r2SCAN+D4 gives chalcopyrite CuInTe2 an incompressibility of 51 GPa. Experiment gives it a bulk modulus of 45.4 GPa.
rev-vdW-DF2 predicts that tetragonal FeTe has a theoretical Eg of 0.00 eV.
rVV10 predicts that beta-Ti3Au (Pm-3n) has a lattice parameter a of 5.129 Å. Experiment gives it a = 5.094 Å (A15).
revTPSS gives PbHfO3 (Pbam) a c33 of 259 GPa, a c44 of 72.3 GPa and a c66 of 85.6 GPa.
AM05 predicts that AlB2-type ScB2 (P6/mmm) has a V/N of 9.8 Å³ per atom. Experiment gives ScB2 (P6/mmm) a volume of 10.08 Å³/atom (diffraction).
r2SCAN gives gamma-CuI an enthalpy of formation of -0.18 eV atom⁻¹. In experiments on it, the formation enthalpy is -68 kJ/mol, or -0.352 eV/atom (cubic, 298 K).
BEEF-vdW gives La2O2(SO4) (C2/c) an enthalpy of formation of -2.73 eV atom⁻¹.
r2SCAN+D3 predicts that K4Ge(P2S6)2 (C2/c) has a lattice parameter a of 11.993 Å, a b-axis lattice constant of 7.756 Å, a lattice parameter c of 23.161 Å and a β of 99.85 deg.
r2SCAN+rVV10 gives antifluorite Mg2Si a TO phonon wavenumber at the Brillouin zone centre of 287 1/cm. Measurements on it find a zone-centre TO phonon of 267 cm⁻¹ (fluorite, infrared-active F1u mode).
HSE06 gives Ni2B (I4/mcm) a lattice parameter a of 4.898 Å and a lattice parameter c of 4.251 Å. Measurements on it find a = 4.98, c = 4.24 Å (CuAl2 type (C16)).
PBEsol gives KIn(TeO3)2 (Pnma) a lattice parameter a of 13.193 Å, a b-axis lattice constant of 5.863 Å and a lattice parameter c of 8.240 Å. Experiment gives KIn(TeO3)2 (Pnma) a = 13.304, b = 5.834, c = 8.251 Å (298 K, diffraction, on the paper's own axes).
r2SCAN+D4 predicts that HoFeO3 (Pnma) has a V/N of 11.0 Å³ per atom. In the lab, HoFeO3 (Pnma) shows a volume of 11.22 Å³/atom (diffraction).
HSEsol predicts that Ti2SnC MAX phase has a V/N of 14.4 Å³ per atom.
revPBE+D3 gives LiBa4Ga5Se12 (P-421c) an enthalpy of formation of -1.24 eV atom⁻¹.
r2SCAN0 gives NaSmP2S6 (P21/c) (on the r2SCAN structure) (remark: 4f levels left out) a theoretical Eg of 4.72 eV.
HSEsol predicts that PbVO2(SeO3)F (Pbca) has a lattice parameter a of 8.098 Å, a b-axis lattice constant of 12.865 Å and a lattice parameter c of 9.772 Å. In the lab, PbVO2(SeO3)F (Pbca) shows a = 8.147, b = 13.026, c = 9.812 Å (293 K, diffraction, on the paper's own axes).
vdW-DF-cx gives LuMnO3 (P63cm) a net spin moment of 0.27 μB per atom.
r2SCAN+D3 predicts that ErSi (Cmcm) has a lattice parameter a of 4.199 Å, a b-axis lattice constant of 10.352 Å and a lattice parameter c of 3.778 Å. Experiment gives it a = 4.195, b = 10.353, c = 3.779 Å (diffraction, on the paper's own axes).
PBEsol predicts that Sr2CaWO6 (P21/c) has a lattice parameter a of 5.722 Å, a b-axis lattice constant of 5.859 Å, a lattice parameter c of 9.969 Å and a β of 125.19 deg. As measured, it has a = 5.77, b = 5.854 Å (powder X-ray diffraction, on the paper's own axes).
r2SCANh gives lacunar spinel GaV4S8 (F-43m) a net spin moment of 0.54 μB per atom. In experiments on it, the saturation moment per atom is 0.062 μB.
PBE0 gives KCN (Pmmn) an enthalpy of formation of -0.29 eV atom⁻¹. In the lab, KCN (Fm-3m) shows a formation enthalpy of -113 kJ/mol, or -0.3904 eV/atom (298 K).
SCAN gives palmierite-type Sr3(PO4)2 a V/N of 12.6 Å³ per atom. As measured, Sr3(PO4)2 (R-3m) has a volume of 12.76 Å³/atom (diffraction).
RPBE predicts that rutile (TiO2) has a V/N of 10.9 Å³ per atom. Experimentally, it has a volume of 10.41 Å³/atom (diffraction).
optB88-vdW gives spinel ZnGa2O4 (Fd-3m) (remark: without LO-TO splitting) a highest Γ-point phonon frequency of 671 1/cm. In the lab, it shows a highest zone-centre phonon of 706 cm⁻¹ (powder, Raman).